PET-MAD-S 1.6 (machine-learned potential) gives ζ′-SnAu5 ((11-20) biaxial strain, ε = -4.5%) a volume per atom of 18 Å3/atom. When unstrained SnAu5 (R32) is measured, the volume is 17.88 Å³/atom (diffraction). mTASK gives RuSbP in #31 a directionally averaged hole effective mass (harmonic mean) of 0.721 m_e. rev-vdW-DF2 gives SnGeO2 in Pc a lowest photon energy hν with α ≥ 10 μm⁻¹ of 2.910 eV, a reflectance R at λ = 589 nm of 23.68 %, a real refractive index (589 nm) of 2.896, an extinction coefficient at 589 nm of 0.011, a real refractive index (193 nm) of 1.547 and an extinction coefficient at 193 nm of 1.251. DFT (PBEsol) predicts that alpha-Ta2C has a lowest optical phonon frequency at Γ (imaginary shown as negative) of 129.1 cm^-1. TASK predicts that Al5Ga3N8 in C222 has a conduction-band effective mass of 0.37 m_e. DFT (r2SCAN) gives ZrHf5S3 in #146 an E_f of -1.2 eV atom⁻¹. hybrid DFT (HSE06) gives wolframite-type WMgO4 ((001) biaxial strain, ε = -0.5%) a conduction-band effective mass of 2.31 m_e. DFT (r2SCAN) gives Pd2GeSi in #26 an E_f of -0.5 eV atom⁻¹.